Computed values

We ran GGA-PBEsol on Pd substituting for Ni (site 1 of 3) in Ni3Fe (P4/nmm) (16.7% Pd) and found that its near-Fermi-level density of states (DOS, window half-width ≈ 0.4 eV) is 1.335 states/eV per atom, its degree of spin polarisation around E_F is -48.70 %, its total magnetization of the cell is 8.503 μ_B and its maximum atom-resolved spin moment is 2.559 μ_B.

Measurements on V2O3 (monoclinic, antiferromagnetic insulator, C2/c) find a band gap of 0.75 eV (single crystal, optical conductivity). When corundum-type V₂O₃ is calculated with vdW-DF, the calculated band gap E_g is 0.0 eV.

When MoPO₄ (Cmcm) is calculated with GW (G0W0@r2SCAN) (remark: not the ground state), the calculated largest spacing between adjacent energy levels near the Fermi level is 2.858 eV and the calculated E_LUMO − E_HOMO is 2.858 eV.

When substitutional bismuth on the tellurium site (site 1 of 5) in Zn₇Se₂Te₅ (Cm) (1 out of 15) is calculated with r2SCAN+SOC (remark: doubtful: it includes the strain energy of another functional's geometry), the substitution energy is 2.0 eV.

We ran r2SCAN+SOC on a neutral silver vacancy defect in BaSrPdAg (F-43m) (32-atom cell, chemical potentials of the pure elements) and found that its energy of formation is 0.4 eV.

We ran r2SCAN0 on neutral antisite gallium on the aluminum sublattice in BeGaAlTe₄ (I-4) (supercell size: 35 atoms) and found that its calculated largest spacing between adjacent energy levels near the Fermi level is 2.621 eV and its calculated E_LUMO − E_HOMO is 2.621 eV.

We ran HISS on substitutional bromine on the fluorine site (site 1 of 3) in a sheet of In₃SeF₇ (1 out of 21) (remark: doubtful) and found that its electron affinity is 3.6 eV.

We ran rVV10 on substitutional iron on the lead site in α-PbO₂ (Pbcn) (1 out of 8) (remark: doubtful: the moment doesn't fit the electron count, so bands are partly filled on this k-mesh) and found that its total magnetization of the cell is 2.468 μ_B and its maximum atom-resolved spin moment is 1.870 μ_B.

We ran GGA-PBEsol on substitutional bismuth on the nickel site in wolframite NiWO₄ (1 out of 4) (remark: not the ground state) and found that its substitution energy is 0.2 eV.

We ran rVV10 on substitutional molybdenum on the tungsten site (site 1 of 2) in W₂VSnS₈ (Cm) (1 out of 4) and found that its near-Fermi-level density of states (DOS, window half-width ≈ 0.4 eV) is 0.481 states/eV per atom.

We ran GGA-PBEsol on MgZn₂Hg₂Se₂Te₃ (P1) and found that its harmonic average of the effective mass of holes over crystal directions is 0.109 m0.

When a neutral native cesium interstitial in Cs₃MnI₅ (I4/mcm) (supercell size: 36 atoms) is calculated with r²SCAN, the displacement d_max of the most displaced host atom is 1.735 Å.

We ran PET-OMAD-S (machine-learned potential) on ScCuGe (10-10) (P-62m) (film 16.7 angstroms in thickness) and found that its E_surf is 1.8 J m-2.

We ran HSE06+D3 on PbRuO₃ (P2₁/m) (remark: doubtful) and found that its electron band mass is 1.40 m0.

We ran r2SCAN+rVV10 on Mn₂Hg₅ (100) (P4/mbm) (film 4.9 angstroms in thickness) and found that its calculated band gap E_g is 0.0 eV.

We ran HSE on MgRh₂Si (Cmcm) and found that its near-Fermi-level density of states (DOS, window half-width ≈ 0.2 eV) is 0.350 states/eV per atom.

When Pd substituting for V in Mg2VO4 (Fd-3m) (1 in 4) is calculated with LDA (remark: doubtful: it includes the strain energy of another functional's geometry), the substitution energy is 6.5 eV.

We ran HISS on the (10-10) surface of Ca2MgS3 (P-3m1) (10.1 Å film) and found that its ionization potential is 6.1 eV.

We ran N12 on HfZr₂Ti₂N₅ (110) (I4mm) (film 6.6 angstroms in thickness) and found that its work function φ is 2.1 eV.

Experimentally, ZnO2 (Pa-3) has a band gap of 4.6 eV (nanostructure, optical absorption). We ran r2SCANh on substitutional niobium on the zinc site in pyrite-type ZnO₂ (1 out of 8) (remark: doubtful) and found that its calculated largest spacing between adjacent energy levels near the Fermi level is 1.533 eV.

We ran PET-OMat-S+D3(BJ) (machine-learned potential) on a neutral scandium vacancy defect (site 2 of 2) in Y₃Sc₄N₇ (R-3m) (42-atom cell, chemical potentials of the pure elements) and found that its energy of formation is 9.5 eV.

We ran optB88-vdW on substitutional palladium on the cobalt site in V₃Co (Pm-3n) (1 out of 8) (remark: doubtful: the average over energy may be far from the value at the Fermi level itself, and can even change the other way) and found that its near-Fermi-level density of states (DOS, window half-width ≈ 0.4 eV) is 1.149 states/eV per atom.

When Li substituting for Zn in KZnSb (P-6m2) (1 in 8) is calculated with r2SCAN+D3(BJ), the substitution energy is 0.0 eV.

When Co substituting for Ni in NiAgAl2 (P4/mmm) (1 in 8) is calculated with LDA (remark: doubtful), the near-Fermi-level density of states (DOS, window half-width ≈ 0.4 eV) is 0.308 states/eV per atom.

When a neutral O interstitial in Ru5Rh4Pt (Pm) (40-atom cell) is calculated with r²SCAN, the near-Fermi-level density of states (DOS, window half-width ≈ 0.4 eV) is 1.137 states/eV per atom.

We ran r2SCAN+SOC on AgCu₃Al₃ (11-20) (R3m) (film 6.9 angstroms in thickness) and found that its work function φ is 4.2 eV.

We ran GGA-PBEsol on the (001) surface of SrZn (Pnma) (9.3 Å film) and found that its work function φ is 2.8 eV.

We ran HSE on RbVN₂ (I-42d) (remark: doubtful) and found that its harmonic average of the effective mass of holes over crystal directions is 0.418 m0.

We ran HSE on Sc₄Bi₂O (100) (I4/mmm) (film 8.6 angstroms in thickness) (remark: doubtful: it includes the strain energy of another functional's geometry) and found that its E_surf is 0.9 J m-2.

When neutral antisite indium on the scandium sublattice in ScCuIn (P31m) (supercell size: 27 atoms) is calculated with r2SCAN+SOC, the near-Fermi-level density of states (DOS, window half-width ≈ 0.4 eV) is 0.411 states/eV per atom.

When Cl substituting for O in cubic BaFeO3 (Pm-3m) (1 in 24) is calculated with HSE, the total magnetization of the cell is 33 μ_B and the maximum atom-resolved spin moment is 3.809 μ_B.

When substitutional phosphorus on the nitrogen site (next to 3 Ga and 3 In) in Sc₃In₂GaN₆ (P-3m1) (1 out of 18) is calculated with HSE, the calculated largest spacing between adjacent energy levels near the Fermi level is 1.563 eV and the calculated E_LUMO − E_HOMO is 1.563 eV.